Simulation summary

formula & space group & experiment & theory & remark & atomic volume [Å^3/atom] \\
\hline
Se & C2 & Se (P21/c): volume 28.47 Å³/atom (173 K, diffraction) & vdW-DF-cx & doubtful: it relaxed to a cell whose proportions differ from the given one's by over 8% & 25.2 \\
Pt & Fm-3m & volume 15.08 Å³/atom (diffraction) & r2SCAN+rVV10 & - & 15.1 \\
yttrium nickel germanide Y$_{2}$Ni$_{2}$Ge & #71 & - & DFT-PBEsol & - & 17.7 \\
zinc hafnium oxide ZnHfO$_{3}$ & #161 & - & DFT-PBE & - & 11.8 \\
magnesium mercury zinc oxide Mg$_{2}$HgZn$_{3}$O$_{6}$ & #5 & - & MACE-MPA-0+D3(BJ) (machine-learned potential) & - & 12.8 \\
cadmium mercury telluride CdHg$_{3}$Te$_{4}$ & #215 & - & Stillinger-Weber (force field) & - & 33.8 \\
Si$_{3}$Ge & #115 & - & SCAN & - & 20.6 \\
γ-gallium monoselenide & #160 & GaSe (P63/mmc): volume 24.24 Å³/atom (diffraction) & r2SCAN+D3(BJ) & - & 24.5 \\
yttrium indium nitride YInN$_{2}$ & #166 & - & PET-OMAD-S (machine-learned potential) & - & 13.4 \\
LiAgF2 & Pmn21 & - & WC & - & 13.0 \\
tellurobismuthite (dibismuth tritelluride) & - & volume 33.87 Å³/atom (diffraction) & r2SCAN+D3(BJ) & - & 34.9 \\
Ge$_{7}$C & #215 & - & DFT (LDA) & - & 18.9 \\
calcium magnesium fluoride CaMg$_{3}$F$_{8}$ & #221 & - & DFT-PBE & - & 11.3 \\
Fe-Co-Al-Ga compound Fe$_{4}$Co$_{6}$AlGa & #139 & - & PET-OMat-S (machine-learned potential) & - & 11.6 \\
cobalt hafnium silicide Co$_{2}$HfSi$_{2}$ & #139 & - & SevenNet-l3i5 (machine-learned potential) & - & 13.4 \\
indium gallium nitride InGaN$_{2}$ & #160 & - & MACE-MPA-0+D3(BJ) (machine-learned potential) & - & 13.5 \\